Formula, Symmetry, System, Theory, Remark, Cell volume per atom [Å³ per atom], experiment
Sn₂Cu₅Ag, Pm, +1.6% uniaxial strain parallel to [001], SevenNet-0 (machine-learned potential), -, 15, -
PdPt₂IrSi₄, Pm, -, PET-OMAD-S (machine-learned potential), -, 15, -
Sb₂S₃, R3̄m, "biaxial ε∥ = -0.75%, (0001) plane", PBE+D3(BJ), -, 23, "unstrained Sb2S3 (Pnma): volume = 24.38 Å³/atom (293 K, diffraction)"
TlAs, Pm3̄m, -, LDA, -, 23, -
TaCu, P-6m2, -, PBE, -, 16, -
Zn₅Se₂Te₃, I4̄m2, -, PET-OMAD-S+D3(BJ) (machine-learned potential), -, 25, -
YOs3AlSi, P63/mmc, -, PBE, -, 17, -
TiWO5, Pm, -, PBEsol, -, 13, -
Cu₄CdO₅, Cm, -, PBEsol, -, 12, -
Al₄NiCoRu₂, Cmmm, "biaxial ε∥ = -2%, (001) plane", r2SCAN, -, 12, -
Al₂CrN₃, Pmmn, -, MACE-MPA-0 (machine-learned potential), not the ground state, 9, -
ZrSi₅N₈, I4̄, "biaxial ε∥ = +0.75%, (001) plane", LDA, -, 10, -
Co₆PrGe₆, Cmcm, -, PBE, -, 14, -
CoW₅, Cmmm, under an applied pressure of 7.5 GPa, EAM (force field), -, 15, -
Mg4PdZn, C2/m, -, SevenNet-l3i5 (machine-learned potential), doubtful: it relaxed to a cell whose proportions differ from the given one's by over 8%, 19, -
WLi₂O₄, Fd3̄m, -, optB88-vdW, -, 11, WLi2O4 (C2/c): volume = 10.36 Å³/atom (diffraction)